Benchmark for Li2Ca (Fd-3m)

Volume. Calculations give 27.18 Å³/atom with DFT-PBEsol, 28.27 Å³/atom with MACE-MPA-0 (machine-learned potential), 25.6 Å³/atom with DFT (LDA), 28.62 Å³/atom with DFT-HSE06, 28.48 Å³/atom with DFT-r2SCAN, 27.69 Å³/atom with PET-OMat-S (machine-learned potential), 28.9 Å³/atom with HSE12s, 27.44 Å³/atom with AM05, 28.46 Å³/atom with r2SCAN+SOC, 28.53 Å³/atom with PET-MAD-S 1.6 (machine-learned potential) and 27.88 Å³/atom with vdW-DF-cx. Experiment gives 28.94 Å³/atom (diffraction).

Lattice constant a. Calculations give 8.499 Å with DFT (LDA), 8.807 Å with DFT-r2SCAN and 8.672 Å with DFT-PBEsol. In the lab it is 8.856 Å (diffraction).